PBE+D3(BJ) gives ZrMo2ReS8 (zirconium molybdenum rhenium sulfide) (space group P3m1, trigonal) (under biaxial strain of -1.2% in the (0001) plane) an energy difference ΔE with respect to the unstrained lattice of 4.444 meV per atom and a mean in-plane stress σ∥ (positive = tensile) of -2.704 GPa.

PBE predicts that WReO6 (space group P4/mmm) (remark: doubtful) has a density of states N(E) averaged over approximately EF ± 0.4 eV of 0.166 states/eV per atom.

HSE06 gives HfZr2TiO8 (hafnium zirconium titanium oxide) (space group I-42m, tetragonal) (uniaxial strain ε = +1.6% along [001]) a calculated minimum vertical band gap of 5.267 eV.

PBEsol predicts that TiMoN2 (titanium molybdenum nitride) (space group P-3m1, trigonal) has an average vF of 3.708 10⁵ m/s.

PET-OMAD-S (machine-learned potential) predicts that ruthenium (under biaxial strain of +1.5% in the (10-10) plane) has a lowest zone-centre optic mode frequency (negative when imaginary) of 198.0 cm^-1.

PBE gives Pb2Sn2SeSTe2 (space group Pm) (+0.5% biaxial strain in the (001) plane) a unit cell dimension a of 7.708 angstrom, a b-axis length of 4.447 angstrom, a unit-cell parameter c of 7.708 angstrom, a ρ of 6.790 g cm⁻³, an average nearest-neighbor distance of 3.027 angstrom and a min. Pb–1NN distance of 2.899 angstrom.

PBE predicts that PdSn4 (space group Ccce) (on the lattice of AuSn4) has an average nearest-neighbor distance of 2.859 angstrom and a mean distance between the palladium site and the 8 closest atoms of 2.864 angstrom.

MACE-MPA-0 (machine-learned potential) gives Cu2AlGaO4 (copper aluminum gallium oxide) (space group P-3m1, trigonal) a Voigt–Reuss–Hill shear modulus of 64.24 GPa, a Hill Young's modulus EH of 168.8 GPa, a C11 of 232.9 GPa, a C12 of 79.47 GPa, a C13 of 86.83 GPa and a C33 of 445.0 GPa.

r2SCAN gives Li2BaTa2O7 (lithium barium tantalum oxide) (space group I4/mmm, tetragonal) (uniaxial strain ε = +0.75% along [110]) a unit cell dimension a of 4.003 angstrom, a unit-cell parameter c of 18.05 angstrom, a ρ of 7.175 g cm⁻³, an average nearest-neighbor distance of 2.048 angstrom, a min. Ta–1NN distance of 1.862 angstrom and a distance from Ta to its farthest first-shell neighbor of 2.155 angstrom.

PBEsol predicts that KZrPBr2 (space group P-6m2, hexagonal) has an enthalpy of formation of -1.24 eV per atom.

When BN (hexagonal layered, P63/mmc) is measured, the smallest direct gap is 6.36 eV (film, 300 K, photocurrent excitation spectroscopy). non-SCC DFTB+LJ (tight binding) gives h-boron nitride (space group P63/mmc, hexagonal) (under biaxial strain of +3% in the (0001) plane) a calculated minimum vertical band gap of 3.343 eV.

GW (G0W0@PBE) predicts that Al4N3P (space group P-6m2, hexagonal) has a calculated minimum vertical band gap of 2.621 eV.

PBE gives Ti2Ir3Pt3B2 (space group P4mm) a density of states N(E) averaged over approximately EF ± 0.2 eV of 0.498 states/eV per atom.

GFN1-xTB (tight binding) gives SnC7 (tin carbide) (space group Cm, monoclinic) (remark: doubtful: it relaxed to a cell whose proportions differ from the given one's by over 8%) a mean atomic volume of 9.1 Å^3/atom.

SevenNet-0 (machine-learned potential) predicts that hexagonal lanthanum oxysulfide (space group P-3m1, trigonal) (ε_biax = +2.4% in the (10-10) plane, all other strains zero) has an energy difference ΔE with respect to the unstrained lattice of 13.92 meV per atom and a mean in-plane stress σ∥ (positive = tensile) of 4.451 GPa.

PET-MAD-S 1.6 (machine-learned potential) gives LiCrRu2 intermetallic (space group Fm-3m, cubic) (under biaxial strain of +0.5% in the (001) plane) a lowest zone-centre optic mode frequency (negative when imaginary) of 148.9 cm^-1.